GGA-PBEsol predicts that Cd$_2$Br$_3$Cl$_3$ (C2, #5) (at a pressure of 1.5 GPa) has a lowest optical phonon at the zone centre (negative if imaginary) of 35.92 cm⁻¹, a mean electronic relative permittivity of 4.245 and a long-wavelength refractive index (mean over directions) of 2.060.
GGA-PBEsol gives Na$_4$RaP$_2$ (R$\bar{3}$m, #166) a lowest optical phonon at the zone centre (negative if imaginary) of 57.11 cm⁻¹.
PET-MAD-S 1.6 (machine-learned potential) gives Sc$_2$HfN$_2$ (R$\bar{3}$m, #166) a lowest optical phonon at the zone centre (negative if imaginary) of 153.7 cm⁻¹.
As measured, unstrained SiO2 (coesite, C2/c) has a refractive index of 1.595 (at 589 nm, mean index, natural mineral). As measured, unstrained SiO2 (phase not stated) has an electronic permittivity of 2.3 (square of refractive index). GGA-PBEsol gives coesite (silica) (C2/c, #15) ((100) in-plane biaxial strain of +1.2%) a lowest optical phonon at the zone centre (negative if imaginary) of 75.92 cm⁻¹, a mean electronic relative permittivity of 2.663 and a long-wavelength refractive index (mean over directions) of 1.632.
GGA-PBEsol gives Sc$_2$ZrAlN (P4/mmm, #123) a lowest optical phonon at the zone centre (negative if imaginary) of 213.3 cm⁻¹, a resistivity from phonons at 300 K (in the basal plane) of 23.15 μΩ cm, a resistivity from phonons at 300 K (along c) of 21.43 μΩ cm, an electron-phonon coupling constant λ of 0.264 and an electrons' mean free path at 300 K of 7.333 nm.
r²SCAN gives Ga$_6$AlAsSb$_6$ (Imm2, #44) a lowest optical phonon at the zone centre (negative if imaginary) of 41.01 cm⁻¹.
PET-MAD-S 1.6 (machine-learned potential) gives RhGaS (Pmn2$_1$, #31) a lowest optical phonon at the zone centre (negative if imaginary) of 89.39 cm⁻¹.
rVV10 gives Sn$_2$PtS$_4$Se$_2$ (C2/m, #12) a lowest optical phonon at the zone centre (negative if imaginary) of 51.50 cm⁻¹.
r²SCAN predicts that ZnNbCu$_4$ (F$\bar{4}$3m, #216) has a lowest optical phonon at the zone centre (negative if imaginary) of 78.28 cm⁻¹.
SevenNet-l3i5 (machine-learned potential) gives TlAlPAs (R3m, #160) a lowest optical phonon at the zone centre (negative if imaginary) of 36.28 cm⁻¹.
rVV10 predicts that HfZrSe3Te (P3m1) (-0.75% uniaxial strain along [1-100]) has a lowest optical phonon at the zone centre (negative if imaginary) of 22.12 cm⁻¹.
PET-MAD-S 1.6 (machine-learned potential) predicts that LiGaF$_4$ (Cmmm, #65) has a lowest optical phonon at the zone centre (negative if imaginary) of 49.16 cm⁻¹, a mean lattice thermal conductivity at 300 K of 7.153 W/(m K) and a mean lattice thermal conductivity at 300 K with a single isotope of each element of 7.184 W/(m K).
GGA-PBEsol predicts that Hg5Se4Te (R3m) (+2.4% uniaxial strain along [0001], other dimensions held) has a lowest optical phonon at the zone centre (negative if imaginary) of 17.38 cm⁻¹.
In experiments on SnS2 (P-3m1), the thermal conductivity is 3.45 W/(m K) (nanostructure, 16 nm, in the basal plane, 295 K, microfabricated thermoelectric measurement platform). r²SCAN+D3(BJ) predicts that 4H-tin disulfide (P6$_3$mc, #186) ((0001) in-plane biaxial strain of +1%) has a lowest optical phonon at the zone centre (negative if imaginary) of 27.11 cm⁻¹, a mean lattice thermal conductivity at 300 K of 9.790 W/(m K), a lattice thermal conductivity across the c axis at 300 K of 13.68 W/(m K), a lattice thermal conductivity along the c axis at 300 K of 2.016 W/(m K) and a mean lattice thermal conductivity at 300 K with a single isotope of each element of 9.989 W/(m K).
r²SCAN gives In4GaNSb4 (R3m) a lowest optical phonon at the zone centre (negative if imaginary) of 24.93 cm⁻¹.
PET-OMat-S (machine-learned potential) gives HfRhPtSi (I$\bar{4}$m2, #119) a lowest optical phonon at the zone centre (negative if imaginary) of 62.16 cm⁻¹.
HSE06 predicts that CsCl-type RhIn ((001) in-plane biaxial strain of -1%) has a lowest optical phonon at the zone centre (negative if imaginary) of 171.2 cm⁻¹.
r²SCAN predicts that MgPd$_5$ (Cmmm, #65) ((001) in-plane biaxial strain of +1.2%) has a lowest optical phonon at the zone centre (negative if imaginary) of 113.5 cm⁻¹.
GGA-PBEsol gives La2InSn (P4/mmm) a lowest optical phonon at the zone centre (negative if imaginary) of 74.07 cm⁻¹.
GAM predicts that YV$_2$Ga$_2$ (I4/mmm, #139) has a lowest optical phonon at the zone centre (negative if imaginary) of 145.3 cm⁻¹.
HSE06 predicts that V4Ir (C2/m) has a lowest optical phonon at the zone centre (negative if imaginary) of 152.1 cm⁻¹.
PET-OMat-S (machine-learned potential) predicts that Zr$_2$TiFe$_3$ (R$\bar{3}$m, #166) has a lowest optical phonon at the zone centre (negative if imaginary) of 126.8 cm⁻¹.
GGA-PBEsol gives NaH$_3$N$_3$C$_3$O$_3$Cl (R3m, #160) ((0001) in-plane biaxial strain of -1.5%) a lowest optical phonon at the zone centre (negative if imaginary) of 42.78 cm⁻¹, a mean electronic relative permittivity of 2.356, a long-wavelength refractive index (mean over directions) of 1.535 and a birefringence (extraordinary less ordinary index) of -0.257.
MACE-MPA-0 (machine-learned potential) predicts that Ta5Mo3 (Im-3m) has a lowest optical phonon at the zone centre (negative if imaginary) of 119.5 cm⁻¹.
GGA-PBEsol predicts that Ca$_2$AgZn$_3$ (R$\bar{3}$m, #166) has a lowest optical phonon at the zone centre (negative if imaginary) of 95.33 cm⁻¹, a resistivity from phonons at 300 K (in the basal plane) of 13.05 μΩ cm, a resistivity from phonons at 300 K (along c) of 15.61 μΩ cm, an electron-phonon coupling constant λ of 0.369 and an electrons' mean free path at 300 K of 9.164 nm.
r²SCAN gives RbScIn$_2$I$_6$ (R3, #146) a lowest optical phonon at the zone centre (negative if imaginary) of 25.28 cm⁻¹, a mean electronic relative permittivity of 4.453 and a long-wavelength refractive index (mean over directions) of 2.110.
GGA-PBEsol predicts that SrPdAlSi$_2$ (I$\bar{4}$m2, #119) has a lowest optical phonon at the zone centre (negative if imaginary) of 83.81 cm⁻¹, a resistivity from phonons at 300 K (in the basal plane) of 14.97 μΩ cm, a resistivity from phonons at 300 K (along c) of 23.05 μΩ cm, an electron-phonon coupling constant λ of 0.278 and an electrons' mean free path at 300 K of 12.83 nm.
optB86b-vdW predicts that β-Sn (I41/amd) (-3.6% uniaxial strain along [100]) has a lowest optical phonon at the zone centre (negative if imaginary) of 32.33 cm⁻¹.
GGA-PBEsol gives beryllium selenide (BeSe) (P4$_2$/mnm, #136) a lowest optical phonon at the zone centre (negative if imaginary) of 37.83 cm⁻¹, a mean lattice thermal conductivity at 300 K of 39.76 W/(m K), a lattice thermal conductivity across the c axis at 300 K of 31.90 W/(m K), a lattice thermal conductivity along the c axis at 300 K of 55.47 W/(m K) and a mean lattice thermal conductivity at 300 K with a single isotope of each element of 52.56 W/(m K).
r²SCAN predicts that CsYCdCl$_6$ (P312, #149) has a lowest optical phonon at the zone centre (negative if imaginary) of 41.65 cm⁻¹, a mean electronic relative permittivity of 2.511, a long-wavelength refractive index (mean over directions) of 1.585 and a birefringence (extraordinary less ordinary index) of -0.082.
GGA-PBEsol gives TaNi$_6$Tl (P4/mmm, #123) a lowest optical phonon at the zone centre (negative if imaginary) of 91.61 cm⁻¹.
PET-OMat-S (machine-learned potential) gives Al$_2$B$_5$N$_6$P (R3m, #160) ((0001) in-plane biaxial strain of -1.5%) a lowest optical phonon at the zone centre (negative if imaginary) of 109.9 cm⁻¹.